First-principles data

Q: What does DFT-HSE06 give for a (001) slab of O5 Ta1 V1 (P2_1/m) (film 12.4 angstroms in thickness)?
A: The calculated smallest direct gap is 2.181 eV.

Q: What does DFT-PBEsol give for the (010) surface of Be3ZnSTeSe2 (Cm) (3.8 Å film)?
A: The calculated smallest direct gap is 1.990 eV.

Q: What does PBE0@PBE give for the (100) surface of ZrO2 (Pca21) (8.0 Å film)?
A: The calculated smallest direct gap is 6.347 eV.
As measured, bulk ZrO2 (monoclinic, P21/c) has a smallest direct gap of 5.3 eV (electron energy loss spectroscopy).

Task: estimate the DFT-r2SCAN result for a (100) slab of Pb6 S3 Se1 Te2 (C2/m) (film 19.8 angstroms in thickness).
Answer: calculated smallest direct gap 0.774 eV

Task: estimate the PBE0@PBE result for a (11-20) slab of ordered Ga0.75Al0.25As (P3m1) (film 4.1 angstroms in thickness).
Answer: calculated smallest direct gap 3.240 eV
In the lab, Ga0.75Al0.25As (alloy, F-43m) shows a band gap of 1.81 eV (film, 300 K, direct, reflectivity).

Task: estimate the HSE06@PBE result for a sheet of WMoSe4 (Pmmn) (2 layers).
Answer: calculated smallest direct gap 1.798 eV
Experimentally, bulk WMoSe4 (alloy, P63/mmc) has a smallest direct gap of 1.56 eV (optical absorption at room temperature).

Task: estimate the DFT-PBEsol result for a (010) slab of Nb2O5 (niobia) (Pmmn) (film 19.3 angstroms in thickness).
Answer: calculated smallest direct gap 1.839 eV
Experimentally, bulk Nb2O5 (orthorhombic T-phase, Pbam) has a band gap of 3.42 eV (powder, UV-vis spectroscopy).

Q: What does r2SCAN+D3(BJ) give for a 2D form of Mo1 Se1 Te1 (P-3m1) (2 monolayers)?
A: The calculated smallest direct gap is 1.336 eV.

Q: What does DFT-HSE06 give for a (110) slab of tiemannite (mercuric selenide) (film 8.7 angstroms in thickness)?
A: The calculated smallest direct gap is 1.279 eV.
Experiment gives bulk HgSe (F-43m) a band gap of 0.0 eV (zero-gap material).

Task: estimate the DFT-PBEsol result for Zn5Se4Te (R3m).
Answer: calculated smallest direct gap 0.731 eV

Task: estimate the PBEsol+D3 result for a (0001) slab of akimotoite (magnesium metasilicate) (film 13.7 angstroms in thickness).
Answer: calculated smallest direct gap 4.321 eV
In experiments on bulk MgSiO3 (enstatite, Pbca), the band gap is 8.8 eV (300 K, normal-incidence specular reflectance).

Q: What does DFT-PBE give for a (11-20) slab of Hg1 Mg1 Se1 Te1 (R3m) (film 6.7 angstroms in thickness)?
A: The calculated smallest direct gap is 1.381 eV.

Task: estimate the HSE06@PBE result for a 2D form of ordered Sn0.5Ge0.5Se (Pmc2_1) (1 monolayer).
Answer: calculated smallest direct gap 1.667 eV

Q: What does DFT (LDA) give for rhombohedral aluminium carbide (R-3m)?
A: The calculated smallest direct gap is 2.109 eV.

Q: What does DFT-PBEsol give for a (100) slab of ordered In0.8Al0.2Sb (Imm2) (film 4.6 angstroms in thickness)?
A: The calculated smallest direct gap is 1.227 eV.

Q: What does PBE+D3(BJ) give for a (010) slab of Ag1 Al1 S1 Se1 (Cc) (film 4.2 angstroms in thickness)?
A: The calculated smallest direct gap is 2.978 eV.